Calculated properties

DFT-PBEsol gives Li4Fe3NiO8 (R-3m) (-1.2% biaxial strain in the (0001) plane) (remark: doubtful) a magnetization M of 0.31 μB per atom.

PET-OMAD-S (machine-learned potential) predicts that zinc germanium dinitride (R-3m) (under biaxial strain of +1.5% in the (10-10) plane) (remark: without LO-TO splitting) has a maximum zone-center phonon frequency (no LO-TO splitting) of 602 cm^-1. Experiment gives unstrained ZnGeN2 (Pna21) a highest zone-centre phonon of 785.9 cm⁻¹ (single crystal, polarized micro-Raman).

DFT-PBE gives Ga3AlN4 (P3m1) (uniaxially strained by -2.25% along [0001], zero transverse strain) a lowest q = 0 optical phonon frequency ν_opt (minus sign if imaginary) of 109.2 cm^-1, an average high-frequency dielectric constant of 5.432, a long-wavelength index of refraction (isotropic average) of 2.331 and an extraordinary minus ordinary refractive index of 0.015.

DFT-PBE gives WO3 (Pm-3m) (+1% biaxial strain in the (001) plane, other dimensions held) a strain energy per atom of 5.516 meV atom⁻¹ and an average in-plane stress (σxx + σyy)/2 (tensile > 0) of 6.232 GPa.

DFT-PBEsol predicts that Ti8C5 (R-3m) has a ΔHf of -0.80 eV per atom.

MACE-MPA-0+D3(BJ) (machine-learned potential) predicts that Mo3WS8 (Imm2) has a volume of 17.9 Å3/atom.

DFT-PBEsol predicts that Au2In3Sn (R3m) (+1% uniaxial strain along [1-100]) has a DOS near EF (about ±0.2 eV) of 0.357 states/eV per atom, a strain energy per atom of 0.393 meV atom⁻¹ and a σ_uniaxial (tensile > 0) of 0.515 GPa.

DFT-r2SCAN predicts that Ni6BSi2 (P-62m) has a volume of 10.0 Å3/atom. When Ni6BSi2 (P-62m) is measured, the volume is 10.38 Å³/atom (diffraction).

DFT-r2SCAN gives In4GaPSb4 (Cm) (-1% biaxial strain in the (010) plane) a strain energy per atom of 2.022 meV atom⁻¹ and an average in-plane stress (σxx + σyy)/2 (tensile > 0) of -1.036 GPa.

DFT-r2SCAN predicts that HfZr4VN6 (Pm) (remark: doubtful: it includes the strain energy of another functional's geometry) has a ΔHf of -1.82 eV per atom.

DFT-r2SCAN predicts that PbSi3C2Ge2 (P3m1) (same cell size and shape as HfSi3C2Ge2) has a DOS near EF (about ±0.2 eV) of 0.176 states/eV per atom.

DFT-PBE gives SrCaO2 (R-3m) a volume of 15.8 Å3/atom.